When Na3LiZn2S4 [Imm2] (at 10 GPa) is calculated with SevenNet-0 (machine-learned potential), the volume is 16.5 Å³ per atom.
We ran r2SCAN+D3(BJ) on W4S5Se3 [Cm] (Cm order with 35% unlike pairs) and found that its volume is 18.9 Å³ per atom.
When ZnInGaTe4 [C2] is calculated with r²SCAN, the volume is 32.4 Å³ per atom.
When Ga₂Sc₂YN₅ [Imm2] is calculated with LDA, the volume is 11.0 Å³ per atom.
We ran LDA on CuAu-ordered In₀.₅Ga₀.₅Sb [P4̄m2] and found that its volume is 30.5 Å³ per atom.
We ran LDA on SiS₂ (silicon disulfide) [P4₂/mnm] and found that its volume is 16.8 Å³ per atom. Experimentally, SiS2 (I-42d) has a volume of 21.34 Å³/atom (diffraction).
When Be₃HgS₂Se₂ [Pmm2] (-2% (010) biaxial strain) is calculated with r²SCAN, the volume is 17.9 Å³ per atom.
When famatinite-type Cu₃SbSe₄ (+3% (001) biaxial strain) is calculated with PBE, the volume is 24.7 Å³ per atom. When unstrained Cu3SbSe4 (I-42m) is measured, the volume is 22.59 Å³/atom (diffraction).